Calculated properties

We ran GGA-PBEsol on VRh3 (space group Pm-3m) (-0.75% uniaxial strain along [111]) and found that its volume per atom is 13.2 A^3/atom. As measured, unstrained VRh3 (Pm-3m) has a volume of 13.55 Å³/atom (diffraction).
When Hg5SSe4 (space group I4/mmm, tetragonal) is calculated with GGA-PBEsol, the ρ_calc is 10.06 g/cc, the mean nearest-neighbour distance is 2.770 Å, the cell parameter a is 3.973 Å, the c lattice constant is 28.24 Å and the average nearest-neighbor distance at the 6-coordinate Hg site is 2.814 Å.
We ran HSE06 hybrid DFT on GaAl2BN4 (space group I-42m, tetragonal) (at 6 GPa) and found that its theoretical band gap Eg is 4.39 eV.
When intermetallic Nb4Mo3Ru (space group Pmmm, orthorhombic) is calculated with HSE06 hybrid DFT (remark: without LO-TO splitting), the highest phonon wavenumber at q = 0 (without LO–TO splitting) is 263 cm^-1.
When copper cadmium aluminum sulfide (CuCdAlS3) (space group Cm, monoclinic) is calculated with r²SCAN+D3(BJ)-ATM, the formation energy from the elements is -0.94 eV per atom.
When bismuth oxysulphide (Bi2O2S) (space group Pnnm, orthorhombic) (-0.5% uniaxial strain along [001]) is calculated with PET-MAD-S 1.6 (machine-learned potential) (remark: without LO-TO splitting), the highest phonon wavenumber at q = 0 (without LO–TO splitting) is 537 cm^-1.
We ran OFR2 on FrNaCuPo2 (space group I-4m2, tetragonal) and found that its formation energy from the elements is -0.40 eV per atom.
We ran vdW-DF-cx on HfSnPtSe3S3 (space group P1) and found that its hole effective mass (harmonic mean over directions) is 0.514 mₑ.
We ran r²SCAN+D3(BJ)-ATM on Ca3Pt4Zn (space group I4/mmm) and found that its formation energy from the elements is -0.75 eV per atom.
We ran DD-RSH-CAM on Tl2In3P3S3 (space group Pm) and found that its theoretical Eg^dir is 1.333 eV.
When PtAg (space group Pm-3m) is calculated with PET-OMat-S (machine-learned potential) (remark: without LO-TO splitting), the highest phonon wavenumber at q = 0 (without LO–TO splitting) is 165 cm^-1.
We ran GGA-PBEsol on NaPdPS4 (space group I4/mcm, tetragonal) and found that its theoretical band gap Eg is 1.08 eV.
When VCr3SeS5 (space group P1, triclinic) is calculated with GGA-PBEsol (remark: not the ground state), the volume per atom is 16.6 A^3/atom.
We ran PET-MAD-S 1.6 (machine-learned potential) on Ag4Zn2InGa (space group Cmmm) and found that its Hill shear modulus is 12.23 GPa, its Young's modulus (Voigt–Reuss–Hill average) is 34.75 GPa, its highest zone-center phonon frequency of the computed cell is 167.8 cm^-1, its alloy formation enthalpy from the I4/mmm parent compounds Ag2ZnIn and Ag2ZnGa is 5.805 meV atom⁻¹, its Voigt-Reuss-Hill Poisson ratio ν_VRH is 0.421 and its longitudinal wave velocity of the polycrystalline aggregate is 3.145 km/s.
When Pt2Mo-type VNi2 (space group Immm, orthorhombic) is calculated with r²SCAN+rVV10, the volume per atom is 11.0 A^3/atom. As measured, it has a volume of 11.57 Å³/atom (diffraction).
When strontium tantalum niobium fluoride (Sr2TaNbF14) (space group Pm, monoclinic) (+1.5% biaxial strain in the (001) plane, other dimensions held) is calculated with HSE06 hybrid DFT, the theoretical band gap Eg is 6.93 eV.
We ran r²SCAN+rVV10 on W2IrNiCu2Al2 (space group P-4m2, tetragonal) (on the lattice of Ti2IrNiCu2Al2) and found that its density of states within about 0.2 eV of the Fermi energy is 0.758 states/eV per atom.
When diantimony trioxide (Sb2O3) (space group P31c, trigonal) is calculated with HSE06 hybrid DFT, the theoretical Eg^dir is 3.104 eV. In experiments on Sb2O3 (orthorhombic, Pccn), the optical gap is 3.3 eV.
We ran DFT-LDA on intermetallic Y4AgAl3 (space group I4/mmm, tetragonal) and found that its volume per atom is 22.3 A^3/atom.
When intermetallic RhAl3 (space group Pm-3n, cubic) is calculated with optB88-vdW, the volume per atom is 15.1 A^3/atom.
We ran r2SCAN meta-GGA on InGa2BAs4 (space group Cm, monoclinic) and found that its volume per atom is 21.6 A^3/atom.
When WZ aluminium arsenide (-3.6% uniaxial strain along [0001]) is calculated with HSE06 hybrid DFT, the theoretical Eg^dir is 2.041 eV. Experiment gives unstrained AlAs (F-43m) a smallest direct gap of 3.13 eV (Gamma-Gamma).
We ran PET-OMAD-S (machine-learned potential) on KNa2Au3SbP (space group R3m, rhombohedral) and found that its formation energy from the elements is -0.40 eV per atom.
When intermetallic MgLaY (space group I4mm, tetragonal) is calculated with optB86b-vdW (remark: doubtful: it includes the strain energy of another functional's geometry), the alloy formation enthalpy from the P4/mmm parent compounds MgLa2 and MgY2 is -0.951 meV atom⁻¹.